Computed values

## Zn₆SSe₄Te [#156]
LDA results
calculated energy gap: 0.45 eV

## YAgTe₂ [#12]
PBEsol results
calculated energy gap: 0.59 eV

## NbV3Mo2Si2 [Pmm2], +1.5% uniaxial strain along [010], other dimensions held
HSE06 results
calculated energy gap: 0.00 eV

## Ba2Bi2O5 [Ima2]
DD-r²SCANH results
calculated energy gap: 2.98 eV

## HfFe2Sn3 [Cmmm]
r²SCAN results
calculated energy gap: 0.00 eV

## V5RuGe2 [P-4m2]
r²SCAN+D3(BJ)-ATM results
calculated energy gap: 0.00 eV

## Cs₂LuInI₆ [#123]
r²SCAN results
calculated energy gap: 0.00 eV

## TaTiCo₂ [#123], -4.5% axial strain in the [001] direction
PBEsol results
calculated energy gap: 0.00 eV

## 1T-silicon ditelluride, -1.2% axial strain in the [11̄00] direction
rVV10 results
calculated energy gap: 0.00 eV

## TiMo₃Se₂Te₆ [#156], (0001) biaxial strain, ε∥ = -1.5%, ε⊥ = 0
r²SCAN+rVV10 results
calculated energy gap: 0.00 eV

## Ba₂CaRuS₆ [#87]
HSE06 results
calculated energy gap: 1.29 eV

## Cs₂CuBrCl₆ [#139]
SCAN results
calculated energy gap: 0.90 eV

## Ni₇AuAl₄ [#6]
HISS results
calculated energy gap: 0.00 eV

## LaCdIn₂Al₄ [#123], -1.5% axial strain in the [110] direction
HSE12s results
calculated energy gap: 0.00 eV

## ordered In₀.₇₅Ga₀.₂₅As [#139]
HSE06 results
calculated energy gap: 0.00 eV
observed: In0.75Ga0.25As (alloy, F-43m): band gap = 0.57 eV (12 K, band-to-band photoluminescence peak)

## Ge₂C [#20]
HSE06 results
calculated energy gap: 0.00 eV

## CdMoN2 [P63mc], -1.5% uniaxial strain along [0001]
HSE06 results
calculated energy gap: 0.00 eV

## GaAlAs2 [Pmm2]
PBEsol results
calculated energy gap: 1.02 eV

## Ga3Al5PAs7 [Pm], +1.6% uniaxial strain along [001]
LDA results
calculated energy gap: 0.91 eV

## PtAuAs2 [P-3m1]
PBEsol results
calculated energy gap: 0.00 eV

## BaSnS₃ [#63]
HSE12+SOC results
calculated energy gap: 1.23 eV

## GaAl3SbAs3 [P3m1]
HSE06 results
calculated energy gap: 0.70 eV

## RuCoNiAl₃ [#164], P3̄m1 ordered phase, 0% dissimilar pairs
LDA results
calculated energy gap: 0.00 eV

## ordered In₀.₆Al₀.₃Ga₀.₁P [#6], biaxially strained by -1.5% in the (100) plane
r²SCANh results
calculated energy gap: 2.03 eV